Within r2SCAN+U shifted to the HSE06 gap, MnSbF4 in I4_1/amd is found to have a static index of refraction (electronic only) of 2.16, an ε_∞ of 4.68, a real refractive index (589 nm) of 2.01, a static electronic birefringence of 0.007, a birefringence (λ = 589 nm) of 0.005 and an energy at which direct absorption first reaches 1 per micrometre of 1.50 eV.

Within r2SCAN shifted to the HSE06 gap, RbKN2O6 in C2/c is found to have a static index of refraction (electronic only) of 1.51, an ε_∞ of 2.27, a real refractive index (589 nm) of 1.52, a static electronic birefringence of 0.236, a birefringence (λ = 589 nm) of 0.253 and an Abbe number of 44.

Within r2SCAN shifted to the HSE06 gap, Ca3SeS2 in P-3m1 is found to have a static index of refraction (electronic only) of 2.16, an ε_∞ of 4.69, a real refractive index (589 nm) of 2.25, a static electronic birefringence of 0.001, a birefringence (λ = 589 nm) of 0.001 and an Abbe number of 18.

RbGa3Br8 in C2/m was studied in r2SCAN+rVV10 shifted to the HSE06 gap, where its static index of refraction (electronic only) equals 1.84, its ε_∞ equals 3.38, its real refractive index (589 nm) equals 1.89, its static electronic birefringence equals 0.052, its birefringence (λ = 589 nm) equals 0.061 and its Abbe number equals 22.

Sn2MnF6 in C2/c was studied in r2SCAN+U shifted to the HSE06 gap, where its static index of refraction (electronic only) equals 1.67, its ε_∞ equals 2.78, its real refractive index (589 nm) equals 1.70, its static electronic birefringence equals 0.031, its birefringence (λ = 589 nm) equals 0.040 and its Abbe number equals 26.

Within r2SCAN shifted to the HSE06 gap, beta-Li2SO4 is found to have a static index of refraction (electronic only) of 1.51, an ε_∞ of 2.28, a real refractive index (589 nm) of 1.52, a static electronic birefringence of 0.007, a birefringence (λ = 589 nm) of 0.007 and an Abbe number of 89. Measurements on it find a refractive index of 1.465 (at 589 nm, sodium D line) and a size of the birefringence of 0.01 (at 589 nm).

ZnAgTl2F6 in I4/mmm was studied in r2SCAN shifted to the HSE06 gap, where its static index of refraction (electronic only) equals 1.96, its ε_∞ equals 3.85, its real refractive index (589 nm) equals 2.20, its static electronic birefringence equals 0.250, its birefringence (λ = 589 nm) equals 0.479 and its energy at which direct absorption first reaches 1 per micrometre equals 2.31 eV.

Within r2SCAN shifted to the HSE06 gap+SOC, BiKS2 in R-3m is found to have a static index of refraction (electronic only) of 2.86, an ε_∞ of 8.16, a real refractive index (589 nm) of 3.57, a static electronic birefringence of 0.309, a birefringence (λ = 589 nm) of 0.706 and an energy at which direct absorption first reaches 1 per micrometre of 1.94 eV.

Within r2SCAN shifted to the HSE06 gap, OsKRbF6 in P312 is found to have a static index of refraction (electronic only) of 1.44, an ε_∞ of 2.07, a real refractive index (589 nm) of 1.45, a static electronic birefringence of 0.015, a birefringence (λ = 589 nm) of 0.016 and an energy at which direct absorption first reaches 1 per micrometre of 6.75 eV.

Within r2SCAN shifted to the HSE06 gap, Pd3ZnO6 in Cmmm is found to have a static index of refraction (electronic only) of 3.33, an ε_∞ of 11.1, a real refractive index (589 nm) of 3.83, a static electronic birefringence of 0.255, a birefringence (λ = 589 nm) of 0.262 and an energy at which direct absorption first reaches 1 per micrometre of 1.31 eV.

C28H34CuN4O6 in P-1 was studied in r2SCAN+rVV10 shifted to the HSE06 gap, where its static index of refraction (electronic only) equals 1.66, its ε_∞ equals 2.77, its real refractive index (589 nm) equals 1.69, its static electronic birefringence equals 0.179, its birefringence (λ = 589 nm) equals 0.197 and its Abbe number equals 35.

Within r2SCAN+U shifted to the HSE06 gap, miguelromeroite (Mn5(HAsO4)2(AsO4)2·4H2O) is found to have a static index of refraction (electronic only) of 1.71, an ε_∞ of 2.94, a real refractive index (589 nm) of 1.74, a static electronic birefringence of 0.009, a birefringence (λ = 589 nm) of 0.010 and an Abbe number of 45. In experiments on it, the refractive index is 1.723 (villyaellenite, at 589 nm, middle principal value).

Within r2SCAN+U shifted to the HSE06 gap, CoCrB2O6 in R-3 is found to have a static index of refraction (electronic only) of 2.10, an ε_∞ of 4.40, a real refractive index (589 nm) of 2.16, a static electronic birefringence of 0.095, a birefringence (λ = 589 nm) of 0.102 and an Abbe number of 22.

RuTlKF6 in I-4m2 was studied in r2SCAN shifted to the HSE06 gap, where its static index of refraction (electronic only) equals 1.65, its ε_∞ equals 2.73, its real refractive index (589 nm) equals 1.68, its static electronic birefringence equals 0.027, its birefringence (λ = 589 nm) equals 0.027 and its energy at which direct absorption first reaches 1 per micrometre equals 2.59 eV.

GaCsCl3 in P-1 was studied in r2SCAN+rVV10 shifted to the HSE06 gap, where its static index of refraction (electronic only) equals 1.73, its ε_∞ equals 2.99, its real refractive index (589 nm) equals 1.76, its static electronic birefringence equals 0.022, its birefringence (λ = 589 nm) equals 0.029 and its Abbe number equals 34.

Cu2CaF9 in P321 was studied in r2SCAN shifted to the HSE06 gap, where its static index of refraction (electronic only) equals 2.67, its ε_∞ equals 7.15, its real refractive index (589 nm) equals 1.94, its static electronic birefringence equals 1.314, its birefringence (λ = 589 nm) equals 0.736 and its energy at which direct absorption first reaches 1 per micrometre equals 0.82 eV.

Within r2SCAN shifted to the HSE06 gap, CsK2IrO4 in I4/mmm is found to have a static index of refraction (electronic only) of 1.99, an ε_∞ of 3.96, a real refractive index (589 nm) of 2.12, a static electronic birefringence of 0.440, a birefringence (λ = 589 nm) of 0.559 and an energy at which direct absorption first reaches 1 per micrometre of 2.71 eV.

C22H32S4 in P-1 was studied in r2SCAN+rVV10 shifted to the HSE06 gap, where its static index of refraction (electronic only) equals 1.81, its ε_∞ equals 3.29, its real refractive index (589 nm) equals 1.88, its static electronic birefringence equals 0.269, its birefringence (λ = 589 nm) equals 0.336 and its energy at which direct absorption first reaches 1 per micrometre equals 2.70 eV.

Within r2SCAN+rVV10 shifted to the HSE06 gap, SnMgRb2Te4 in I-42m is found to have a static index of refraction (electronic only) of 2.49, an ε_∞ of 6.19, a real refractive index (589 nm) of 2.81, a static electronic birefringence of 0.230, a birefringence (λ = 589 nm) of 0.319 and an energy at which direct absorption first reaches 1 per micrometre of 2.47 eV.

Within r2SCAN+U shifted to the HSE06 gap, Ca2Co2B2P4O16(OH)2·4H2O in P-1 is found to have a static index of refraction (electronic only) of 1.60, an ε_∞ of 2.56, a real refractive index (589 nm) of 1.61, a static electronic birefringence of 0.032, a birefringence (λ = 589 nm) of 0.033 and an Abbe number of 76.

PaNiPb2S5 in Cmc2_1 was studied in r2SCAN shifted to the HSE06 gap, where its static index of refraction (electronic only) equals 2.97, its ε_∞ equals 8.83, its real refractive index (589 nm) equals 3.40, its static electronic birefringence equals 0.314, its birefringence (λ = 589 nm) equals 0.557 and its energy at which direct absorption first reaches 1 per micrometre equals 1.72 eV.

Within r2SCAN shifted to the HSE06 gap, WCaSrBaO6 in P222 is found to have a static index of refraction (electronic only) of 2.03, an ε_∞ of 4.11, a real refractive index (589 nm) of 2.08, a static electronic birefringence of 0.005, a birefringence (λ = 589 nm) of 0.006 and an Abbe number of 28.

Within r2SCAN shifted to the HSE06 gap, elpasolite LuKCs2F6 is found to have a static index of refraction (electronic only) of 1.46, an ε_∞ of 2.13, a real refractive index (589 nm) of 1.47, an Abbe number of 100, an energy at which direct absorption first reaches 1 per micrometre of 8.78 eV and a calculated onset energy in excess of the band gap E_g of 0.28 eV.

Mn8MgSi10O30 in P1 was studied in r2SCAN+U shifted to the HSE06 gap, where its static index of refraction (electronic only) equals 1.74, its ε_∞ equals 3.02, its real refractive index (589 nm) equals 1.80, its static electronic birefringence equals 0.048, its birefringence (λ = 589 nm) equals 0.088 and its energy at which direct absorption first reaches 1 per micrometre equals 2.33 eV.